Computed values

In the lab, AgInTe2 (I-42d) shows a band gap of 1.0 eV (approximate).
Q: What does GW (G0W0 from HSE06) give for chalcopyrite silver indium telluride?
A: The calculated band gap is 1.09 eV.

Task: estimate the r²SCAN+SOC result for rhombohedral Hf3Te2Se [R32, #155].
Answer: calculated band gap 0.00 eV

Task: estimate the GGA-PBEsol result for tetragonal Cd9Li [P4/mmm, #123].
Answer: calculated band gap 0.00 eV

Q: What does HSEsol+SOC give for cubic Cs3TeO4F [P-43m, #215] (+3% biaxial strain in the (111) plane, other dimensions held)?
A: The calculated band gap is 4.90 eV.

Q: What does WC give for trigonal ordered Sn0.5Ge1.5C [P3m1, #156]?
A: The calculated band gap is 0.00 eV.

Task: estimate the GW (G0W0 from r²SCAN) result for Ge2SSe3 [Cm] (-1.2% biaxial strain in the (001) plane).
Answer: calculated band gap 2.67 eV

Q: What does HSE give for orthorhombic AlBP2 [Pmc21, #26]?
A: The calculated band gap is 1.13 eV.

Q: What does HSE give for NaIn3Sb2Te2 [P-4m2]?
A: The calculated band gap is 0.80 eV.

Q: What does HSE give for orthorhombic In2BiSbS6 [Pmn21, #31]?
A: The calculated band gap is 2.28 eV.

Q: What does HSE12s give for trigonal LuInW2O8 [P-3m1, #164]?
A: The calculated band gap is 5.23 eV.

In the lab, SiSe2 (phase not stated) at ambient pressure shows a band gap of 2.4 eV.
Q: What does HSE06+D3(BJ) give for orthorhombic silicon diselenide (at 2 GPa)?
A: The calculated band gap is 2.32 eV.

As measured, unstrained SiO2 (quartz, P3121) has a band gap of 9.0 eV (approximate).
Q: What does GGA-PBEsol give for orthorhombic tridymite (SiO2) [C2221] (-2% biaxial strain in the (100) plane)?
A: The calculated band gap is 5.66 eV.

Task: estimate the r²SCAN+D3(BJ) result for orthorhombic LaSeCl [Pmmn, #59].
Answer: calculated band gap 2.72 eV

Q: What does DFT-LDA give for tetragonal ordered MgS0.2Se0.8 [I4/mmm, #139] (+1.5% biaxial strain in the (001) plane)?
A: The calculated band gap is 1.66 eV.

Q: What does rVV10 give for Mo2WSe6 [Cm] (at 1.5 GPa)?
A: The calculated band gap is 0.79 eV.

Q: What does HSE give for Li6AsP [P-6m2] (1 + 1 superlattice)?
A: The calculated band gap is 1.18 eV.

Task: estimate the PBEsol+D3(BJ) result for rhombohedral Mg2Hg5Te7 [R3m, #160].
Answer: calculated band gap 0.00 eV

Task: estimate the GGA-PBEsol result for Sc3CoRuNi [I4/mmm].
Answer: calculated band gap 0.00 eV

Task: estimate the vdW-DF-cx result for hexagonal YPd2Al [P63/mmc, #194].
Answer: calculated band gap 0.00 eV

Task: estimate the vdW-DF-cx result for orthorhombic Zr3SiSe [Cmcm, #63] (+2.4% biaxial strain in the (001) plane).
Answer: calculated band gap 0.00 eV

Q: What does TPSS give for MgCdSSe [Pmm2] (-0.8% biaxial strain in the (010) plane)?
A: The calculated band gap is 1.80 eV.

Experimentally, InS (Pnnm) has a band gap of 2.07 eV (β, orthorhombic, indirect).
Q: What does HSE12 give for orthorhombic indium monosulfide [Pnnm, #58]?
A: The calculated band gap is 1.87 eV.

Q: What does r²SCAN0 give for CaSr2Sb2 [P-3m1]?
A: The calculated band gap is 1.68 eV.

Q: What does r²SCAN give for AlNbO4 [I41md]?
A: The calculated band gap is 2.60 eV.

Q: What does evGW0@r²SCAN give for tetragonal Be2SnSiAs4 [I-4, #82] (+1.6% biaxial strain in the (110) plane, other dimensions held)?
A: The calculated band gap is 1.34 eV.

Task: estimate the HSE result for hexagonal Ti3ZnN [P63/mmc, #194].
Answer: calculated band gap 0.00 eV

Q: What does HSEsol give for rhombohedral InAu2Sb [R-3m, #166]?
A: The calculated band gap is 0.00 eV.

Task: estimate the HSE result for Cu2GaBS4 [I-4].
Answer: calculated band gap 3.10 eV

Task: estimate the DD-RSH-CAM result for monoclinic NaLi2Nb3O6 [Cm, #8].
Answer: calculated band gap 2.62 eV

As measured, unstrained SnSe2 (1T layered hexagonal (trigonal), P-3m1) has a band gap of 1.0 eV (optical absorption).
Task: estimate the QSGW result for 1T-tin(IV) selenide (+0.75% uniaxial strain along [1-100]).
Answer: calculated band gap 1.51 eV

Experimentally, MgTe (F-43m) has a band gap of 3.6 eV.
Task: estimate the TASK result for NiAs-type magnesium telluride.
Answer: calculated band gap 2.79 eV

Task: estimate the HISS result for monoclinic InGa2AlN2As2 [Pm, #6].
Answer: calculated band gap 0.00 eV